* tetragonal Ir₅Co₃ (No. 123): BEEF-vdW magnetic moment 0.53 μB per atom
* tetragonal Mn₄Fe (No. 87), external pressure of 6 GPa: AM05 magnetic moment 1.07 μB per atom
* tetragonal MgNiO₂ (No. 141), under biaxial strain of +1% in the (001) plane: DFT (PBEsol) (remark: not the ground state) magnetic moment 0.44 μB per atom
* Co2FeSi (Fm-3m): DFT-LDA magnetic moment 1.17 μB per atom; vs measured: saturation moment per atom 1.492 μB (L2_1 Heusler, 5 K, SQUID magnetometry)
* monoclinic Fe₅Ir (No. 12): DFT (r2SCAN) magnetic moment 2.43 μB per atom
* trigonal GeV₂C₂Sn (No. 156): hybrid DFT (HSE06) magnetic moment 0.65 μB per atom
* cubic CrRu (No. 221): DFT (PBEsol) magnetic moment 0.90 μB per atom
* tetragonal TiCoAuGa (No. 119), external pressure of 4 GPa: PBEsol+SOC magnetic moment 0.26 μB per atom
* Cu2Sb-type MnAlGe (No. 129): r²SCAN+rVV10 magnetic moment 0.78 μB per atom; vs measured: saturation moment per atom 0.567 μB (Cu2Sb type)
* cubic TaRuNi₄ (No. 216): AM05 magnetic moment 0.16 μB per atom
* orthorhombic Li₃RhO₄ (No. 65), (010) in-plane biaxial strain of +2%, no out-of-plane cell relaxation: hybrid DFT (HSE06) magnetic moment 0.00 μB per atom
* tetragonal TiNi₂Si₂ (No. 127), same cell size and shape as MoNi₂Si₂: DFT (r2SCAN) (remark: doubtful) magnetic moment 0.04 μB per atom
* tetragonal CsLiMnTe₂ (No. 119), under biaxial strain of -1.6% in the (001) plane: DFT (PBEsol) (remark: not the ground state) magnetic moment 1.00 μB per atom
* tetragonal Fe₂CuAl₃ (No. 123), +1.5% axial strain along [110] at fixed cross-section: DFT (PBEsol) magnetic moment 0.06 μB per atom
* hexagonal LaCo₃Al₂ (No. 191): hybrid DFT (HSE06) magnetic moment 0.76 μB per atom
* L12 NiPt3 (Pm-3m): MN15-L (remark: doubtful: the run may have ended in a false, metastable or unconverged electronic or spin state) magnetic moment 0.00 μB per atom
* cubic MnFeAl₂ (No. 225): DFT (r2SCAN) magnetic moment 1.35 μB per atom; vs measured: MnFeAl2 (alloy, Pm-3m): saturation moment per atom 0.44 μB (2 K, SQUID)
* rhombohedral Na₂MoBr₆ (No. 148), -4.5% axial strain along [11-20] at fixed cross-section: HISS magnetic moment 0.22 μB per atom
* tetragonal Cs₂FeF₅ (No. 123): r²SCAN+rVV10 magnetic moment 0.00 μB per atom
* tetragonal Sc₂ZrTiAg₈ (No. 139): AM05 magnetic moment 0.09 μB per atom
* rhombohedral MgMnAu₃Sn (No. 160): hybrid DFT (HSE06) (remark: not the ground state) magnetic moment 0.78 μB per atom
* monoclinic Cu₂MnSnSSe₃ (No. 8): DFT-LDA magnetic moment 0.61 μB per atom
* orthorhombic LaCo₂Sb₂ (No. 69): DFT-LDA magnetic moment 0.32 μB per atom
* Lu3MoO6 (R-3), on the lattice of Y3MoO6: DFT (PBEsol) magnetic moment 0.30 μB per atom
* tetragonal Fe₅NiGa₂ (No. 139), (100) in-plane biaxial strain of -3%, no out-of-plane cell relaxation: DFT (PBEsol) magnetic moment 1.37 μB per atom
* cubic CrMn₂Ni (No. 225), under biaxial strain of +3.6% in the (001) plane: DFT-LDA (remark: doubtful) magnetic moment 0.84 μB per atom
* trigonal Ta₂Ti₂CN₃ (No. 156), same cell size and shape as Ta₂W₂CN₃: DFT-LDA magnetic moment 0.03 μB per atom
* Nb3Ni (Pm-3n), on the lattice of Nb3Pt: DFT-LDA magnetic moment 0.00 μB per atom
* Mg2RuPtCu4 (I4/mmm): DFT-LDA magnetic moment 0.00 μB per atom
* Fr2Mn2BrCl5 (Amm2), +0.8% uniaxial strain along [100]: MVS (remark: not the ground state) magnetic moment 1.00 μB per atom
* orthorhombic FeSbO₄ (No. 65): PBEsol+U+SOC magnetic moment 0.83 μB per atom
* cubic Ni₃Sn (No. 221), same cell size and shape as Ni₃Ga: DFT (PBEsol) magnetic moment 0.00 μB per atom